Computed values

crystal & symmetry & system & functional & remark & result & experiment \\
\hline
Li3NbO4 & I-43m & Ni substituting for Li, 1 in 12 & HSE06 hybrid DFT & doubtful & calculated largest energy gap near the Fermi level 1.830 eV & - \\
CdAl2Te4 & No. 111 & Ge incorporated on the Al sublattice, 1 in every 8 substituted & HSE12s & doubtful & calculated largest energy gap near the Fermi level 0.754 eV; net spin magnetisation per cell 1 μB & - \\
Sc2InAl3N6 & P-3m1 & - & HSE06 hybrid DFT & - & calculated largest energy gap near the Fermi level 2.385 eV; calculated gap between the highest occupied and lowest unoccupied levels 2.385 eV & - \\
rhombohedral BiAlO3 & R3c & Ag substituting for Al, 1 in 8 & evGW0@r2SCAN & doubtful & calculated largest energy gap near the Fermi level 2.371 eV & - \\
RbKCd2As2 & No. 99 & neutral Rb on the K site, calculated in a cell of 24 atoms & EV93 & - & calculated largest energy gap near the Fermi level 0.747 eV; calculated gap between the highest occupied and lowest unoccupied levels 0.747 eV & - \\
Sc2S3 & Fddd & - & r2SCAN50 & - & calculated largest energy gap near the Fermi level 4.552 eV; calculated gap between the highest occupied and lowest unoccupied levels 4.552 eV & band gap 2.8 eV \\
CsNaTiO3 & No. 63 & vanadium incorporated on the Ti sublattice, 1 in every 8 substituted & HSE06 hybrid DFT & - & calculated largest energy gap near the Fermi level 3.672 eV; calculated gap between the highest occupied and lowest unoccupied levels 3.672 eV; net spin magnetisation per cell 1 μB; largest single-site spin moment (m_max) 0.783 μB & - \\
Hf2WIrO8 & No. 65 & neutral missing O atom (next to 2 Hf and 1 Ir), calculated in a cell of 24 atoms & TPSSh & - & calculated largest energy gap near the Fermi level 1.048 eV; calculated gap between the highest occupied and lowest unoccupied levels 1.048 eV; net spin magnetisation per cell 1.999 μB; largest single-site spin moment (m_max) 0.783 μB & - \\
Ag2Cr2SiS6 & No. 12 & I incorporated on the S sublattice (3-fold site), 1 in every 18 substituted & HSE06 hybrid DFT & not the ground state & calculated largest energy gap near the Fermi level 1.527 eV; calculated gap between the highest occupied and lowest unoccupied levels 0.000 eV; net spin magnetisation per cell 17 μB; largest single-site spin moment (m_max) 2.978 μB & - \\
UCoO4 & No. 74 & Fe incorporated on the Co sublattice, 1 in every 4 substituted & HISS & - & calculated largest energy gap near the Fermi level 2.169 eV; calculated gap between the highest occupied and lowest unoccupied levels 2.169 eV; net spin magnetisation per cell 13 μB; largest single-site spin moment (m_max) 3.311 μB & - \\
RbCaH6N3 & No. 15 & - & HSE06 hybrid DFT & - & calculated largest energy gap near the Fermi level 3.527 eV; calculated gap between the highest occupied and lowest unoccupied levels 3.527 eV & - \\
Na2YTlBr6 & R3 & In substituting for Tl, 1 in 4 & PBE0 & - & calculated largest energy gap near the Fermi level 5.167 eV; calculated gap between the highest occupied and lowest unoccupied levels 5.167 eV & - \\
aluminum nitride (AlN) & No. 216 & Co incorporated on the Al sublattice, doped with 3.7% cobalt & r2SCAN meta-GGA & doubtful: the run may have ended in a false, metastable or unconverged electronic or spin state & calculated largest energy gap near the Fermi level 1.250 eV; calculated gap between the highest occupied and lowest unoccupied levels 0.000 eV & undoped AlN (zinc blende, F-43m): band gap 5.34 eV (indirect) \\
orthorhombic beryllium silicon nitride & - & - & HSE06 hybrid DFT & - & calculated largest energy gap near the Fermi level 6.501 eV; calculated gap between the highest occupied and lowest unoccupied levels 6.501 eV & - \\
TeSO4 & Cc & N substituting for O (site 2 of 4), 1 in 16 & M05 & - & calculated largest energy gap near the Fermi level 2.672 eV; calculated gap between the highest occupied and lowest unoccupied levels 2.672 eV; net spin magnetisation per cell 1 μB; largest single-site spin moment (m_max) 0.211 μB & - \\
Mg3ZnO4 & C2/c & Li substituting for Mg (site 2 of 2), 1 in 12 & HSE06 hybrid DFT & doubtful: the k-mesh, or the interpolation on it, may be too coarse & calculated largest energy gap near the Fermi level 4.822 eV; calculated gap between the highest occupied and lowest unoccupied levels 0.000 eV; net spin magnetisation per cell 0.500 μB; largest single-site spin moment (m_max) 0.048 μB & - \\
NaLiNb2Se4 & No. 164 & - & HSE06 hybrid DFT & - & calculated largest energy gap near the Fermi level 0.982 eV; calculated gap between the highest occupied and lowest unoccupied levels 0.982 eV & - \\
NbVO5 & Pnma & Ir substituting for V, 1 in 4 & HSE06 hybrid DFT & - & calculated largest energy gap near the Fermi level 2.052 eV; calculated gap between the highest occupied and lowest unoccupied levels 2.052 eV & - \\
KLiRhF6 & P312 & - & HSE06 hybrid DFT & doubtful & calculated largest energy gap near the Fermi level 2.268 eV & - \\
TlSbP2S6 & No. 4 & In incorporated on the Tl sublattice, 1 in every 4 substituted & HSEsol & - & calculated largest energy gap near the Fermi level 2.676 eV; calculated gap between the highest occupied and lowest unoccupied levels 2.676 eV & undoped TlSbP2S6 (P21): band gap 2.34 eV (powder, diffuse reflectance) \\
MgHgSe2 & No. 1 & - & HSEsol & - & calculated largest energy gap near the Fermi level 1.645 eV; calculated gap between the highest occupied and lowest unoccupied levels 1.645 eV & - \\
chalcopyrite magnesium silicon phosphide & - & Mo incorporated on the Mg sublattice, doped with 10% molybdenum & HISS & doubtful & calculated largest energy gap near the Fermi level 1.329 eV & undoped MgSiP2 (chalcopyrite, I-42d): band gap 2.34 eV (UV-vis-NIR transmittance) \\
germanium diselenide (GeSe2) & No. 122 & Bi incorporated on the Se sublattice, 1 in every 32 substituted & r2SCANh & - & calculated largest energy gap near the Fermi level 1.506 eV; calculated gap between the highest occupied and lowest unoccupied levels 1.506 eV; net spin magnetisation per cell 1 μB; largest single-site spin moment (m_max) 0.374 μB & undoped GeSe2 (amorphous): optical gap 2.1 eV (298 K) \\
RbAg2PS2Se2 & No. 5 & - & DFT-LDA & - & calculated largest energy gap near the Fermi level 0.707 eV; calculated gap between the highest occupied and lowest unoccupied levels 0.707 eV & - \\
Ga2Al2NP3 & No. 1 & neutral Ga on the P site (site 3 of 3), calculated in a cell of 32 atoms & LMBJ & - & calculated largest energy gap near the Fermi level 0.247 eV; calculated gap between the highest occupied and lowest unoccupied levels 0.201 eV & - \\
Ga7SeN8 & No. 8 & near pair & GW (G0W0 from r2SCAN) & - & calculated largest energy gap near the Fermi level 1.879 eV; calculated gap between the highest occupied and lowest unoccupied levels 1.879 eV & - \\
Ca4GeSe5 & No. 79 & neutral F interstitial, calculated in a cell of 30 atoms & HSE06 hybrid DFT & - & calculated largest energy gap near the Fermi level 1.829 eV; calculated gap between the highest occupied and lowest unoccupied levels 0.619 eV; net spin magnetisation per cell 1 μB; largest single-site spin moment (m_max) 0.172 μB & - \\
hafnium titanate (HfTiO4) & No. 30 & neutral Hf on the Ti site, calculated in a cell of 24 atoms & RS-DDH & - & calculated largest energy gap near the Fermi level 5.380 eV; calculated gap between the highest occupied and lowest unoccupied levels 5.380 eV & HfTiO4 (orthorhombic, Pbcn): optical gap 3.42 eV (film, as deposited, indirect allowed transition, XPS Hf:Ti 0.48:0.52, optical absorption) \\
MgSeO4 & Pnma & Au substituting for Mg, 1 in 8 & HSE06 hybrid DFT & - & calculated largest energy gap near the Fermi level 2.471 eV; calculated gap between the highest occupied and lowest unoccupied levels 2.471 eV; net spin magnetisation per cell 1 μB; largest single-site spin moment (m_max) 0.603 μB & - \\
In4Al3P5Sb2 & No. 8 & - & SCAN+rVV10 & - & calculated largest energy gap near the Fermi level 0.743 eV; calculated gap between the highest occupied and lowest unoccupied levels 0.743 eV & - \\
InGaAl2N4 & No. 121 & neutral missing Al atom, calculated in a cell of 32 atoms & DD-RSH-CAM & doubtful: the run may have ended in a false, metastable or unconverged electronic or spin state & calculated largest energy gap near the Fermi level 1.061 eV; net spin magnetisation per cell 0.500 μB; largest single-site spin moment (m_max) 0.100 μB & - \\
Al7As6Sb & R3m & neutral As interstitial, 42-atom cell & MS1 & - & calculated largest energy gap near the Fermi level 0.262 eV; calculated gap between the highest occupied and lowest unoccupied levels 0.262 eV & - \\